We ran PBEsol on MnP-type IrSi [Pnma] and found that its atomic volume is 14.0 Å3/atom. In the lab, it shows a volume of 13.99 Å³/atom (diffraction).

We ran PET-OMat-S (machine-learned potential) on ordered AuCuIn₀.₅Al₀.₅ [P6̄m2] and found that its atomic volume is 16.1 Å3/atom.

We ran r2SCAN on B2 PtMn (remark: not the ground state) and found that its atomic volume is 15.1 Å3/atom. When PtMn (P4/mmm) is measured, the volume is 14.66 Å³/atom (diffraction).

We ran PBEsol on Co₂NiCu [R3m] (+2.4% biaxial strain in the (10-10) plane) and found that its atomic volume is 10.9 Å3/atom.

We ran PBEsol on InAgO [Cmme] (at 9 GPa) and found that its atomic volume is 15.8 Å3/atom.

We ran PBE+D3(BJ) on Na₅SbF₂ [P4/mmm] (at 12 GPa) and found that its atomic volume is 15.9 Å3/atom.

When fcc Ru is calculated with PBEsol, the atomic volume is 13.5 Å3/atom. As measured, Ru (P63/mmc) has a volume of 13.55 Å³/atom (diffraction).

When CdHgSSe [R3m] (+1.6% uniaxial strain along [0001]) is calculated with PET-OMAD-S (machine-learned potential), the atomic volume is 26.9 Å3/atom.